DFT results

## In (P6_3/mmc)
PET-OMat-S (machine-learned potential) results
remark: without LO-TO splitting
highest-frequency Γ mode without LO–TO splitting: 100 1/cm

## MgO3Zn2 (C2/m), uniaxial strain ∥ [100]: +1.6%
DFT-PBEsol results
hole effective mass (harmonic mean over directions): 1.225 m0
E(ε) − E(0): 1.582 meV atom⁻¹
uniaxial tensile stress (negative in compression): 3.422 GPa

## S2Zr (P4_2/nmc)
PBE+D3(BJ) results
lattice parameter a: 4.374 Å
c lattice constant: 6.312 Å
D_calc: 4.272 g/cm³
average nearest-neighbour interatomic distance: 2.540 Å
min. NN distance for Zr: 2.540 Å
observed: S2Zr (hexagonal, P-3m1): density = 3.87 g/cm³

## Ge2Si (Pmn2_1)
SevenNet-l3i5 (machine-learned potential) results
bulk modulus B_0: 74 GPa

## hcp Ru (P63/mmc)
GFN1-xTB (tight binding) results
remark: without LO-TO splitting
highest-frequency Γ mode without LO–TO splitting: 201 1/cm

## Ga2InN7Sc2Y2 (Imm2), (010) biaxial strain, ε = +2%
DFT-r2SCAN results
hole effective mass (harmonic mean over directions): 0.466 m0
E(ε) − E(0): 10.72 meV atom⁻¹
mean in-plane stress σ_∥ (positive = tensile): 6.800 GPa

## ZrMoN2 (P-6m2), -1% biaxial strain in the (10-10) plane
r2SCAN+rVV10 results
density of states N(E) averaged over approximately E_F ± 0.2 eV: 0.394 states/eV per atom

## AlB3N4 (C2/m)
rVV10 results
volume: 9.3 Å3/atom

## Co3Cu4Pt (P3m1)
EAM (force field) results
volume: 11.8 Å3/atom

## beta-Ge3N4, uniaxial strain ∥ [0001]: +2.4%
DFT-PBEsol results
hole effective mass (harmonic mean over directions): 1.336 m0

## HfZr2TiO8 (Cmmm)
DFT-PBE results
remark: without LO-TO splitting
highest-frequency Γ mode without LO–TO splitting: 765 1/cm

## AsCsFe2Si (I4mm), antiferromagnetic order between adjacent (100) planes
DFT-PBEsol results
density of states N(E) averaged over approximately E_F ± 0.4 eV: 0.895 states/eV per atom
largest atomic spin magnetic moment: 1.314 Bohr magnetons
energy relative to the ferromagnetically initialized state: 41.43 meV per Fe atom

## AsK4PZn (R3m)
DFT (LDA) results
remark: doubtful
hole effective mass (harmonic mean over directions): 2.296 m0

## I5Pb2Rb (I4/mcm), (110) biaxial strain, ε = +0.75%
DFT-PBEsol results
lattice parameter a: 8.878 Å
c lattice constant: 15.56 Å
D_calc: 6.142 g/cm³
average nearest-neighbour interatomic distance: 3.243 Å
shortest center-to-vertex distance in the Pb coordination polyhedron: 3.131 Å
maximum distance from Pb to its first-shell neighbors: 3.504 Å

## GeSi2 (Cm)
Tersoff (force field) results
volume: 23.0 Å3/atom

## MoO8Ta2V (Cm), (001) biaxial strain, ε = -1%
DFT-r2SCAN results
largest atomic spin magnetic moment: 1.632 Bohr magnetons

## rock-salt TiC (Fm-3m), on the lattice of TiN
WC results
density of states N(E) averaged over approximately E_F ± 0.2 eV: 0.146 states/eV per atom

## WS3 (P6/mmm)
PET-OMat-S (machine-learned potential) results
remark: doubtful: it includes the strain energy of another functional's geometry
relative energy E_rel (reference: P4/nmm structure): 24.65 meV atom⁻¹

## C3Hf2NTi2 (R-3m), +2% biaxial (0001) strain at constant perpendicular cell length
DFT-PBEsol results
average nearest-neighbour interatomic distance: 2.231 Å
shortest center-to-vertex distance in the Hf coordination polyhedron: 2.233 Å
maximum distance from Hf to its first-shell neighbors: 2.310 Å

## CoTi (Pm-3m)
WC results
remark: not the ground state; doubtful
magnetization M: 0.35 μB/atom

## GeTi2O6 (C2)
PBEsol0 results
calculated E_g (direct): 6.116 eV

## AsBrCaCd (P-6m2)
DFT-PBE results
remark: doubtful
elastic stiffness c44: 9.68 GPa
ν_VRH: 0.363
aggregate compressional wave velocity V_P: 3.466 km/s
polycrystalline transverse sound velocity: 1.608 km/s
elastic Debye temperature θ_D: 169.8 K

## ordered In0.6Ga0.4N (R3m)
DFT-PBE results
remark: without LO-TO splitting
highest-frequency Γ mode without LO–TO splitting: 658 1/cm

## K2NiF4-type O4Sr2Zr, (001) biaxial strain, ε = -1.5%
rigid-ion Morse (force field) results
E(ε) − E(0): 7.485 meV atom⁻¹
mean in-plane stress σ_∥ (positive = tensile): -5.244 GPa

## GeSi9 (I-4)
DFT-PBE results
lowest q = 0 optical phonon frequency ν_opt (minus sign if imaginary): 149.1 1/cm
average high-frequency dielectric constant: 13.37
long-wavelength index of refraction (isotropic average): 3.656

## MoSSe (P-6m2)
GFN1-xTB (tight binding) results
remark: doubtful: it relaxed to a cell whose proportions differ from the given one's by over 8%
calculated band gap: 0.52 eV
observed: MoSSe (P3m1): optical gap = 1.68 eV (film, 1 layer, photoluminescence)

## ordered In0.5Al0.5Sb (P-4m2), under 8 GPa
GW (G₀W₀@LDA) results
calculated band gap: 1.18 eV

## Ba2Cd3Li2Sn3 (Cm), (100) biaxial strain, ε = -1.5%
DFT-PBEsol results
remark: doubtful: the k-mesh, or the interpolation on it, may be too coarse
lattice parameter a: 13.01 Å
lattice constant b: 4.691 Å
c lattice constant: 9.324 Å
D_calc: 6.150 g/cm³
average nearest-neighbour interatomic distance: 2.900 Å
shortest center-to-vertex distance in the Sn coordination polyhedron: 2.691 Å

## Ti4WC5 (R-3m)
revPBE results
calculated band gap: 0.00 eV

## CuNiZr (P-62m)
DFT-PBE results
density of states N(E) averaged over approximately E_F ± 0.2 eV: 0.749 states/eV per atom

## Ga2SeTe2, 2D sheet, cell parameters taken from Sb2SeTe2
DFT (LDA) results
remark: doubtful
workfunction: 6.00 eV

## Br6Ge2Hg (P-3m1)
DFT-HSE06 results
calculated band gap: 2.55 eV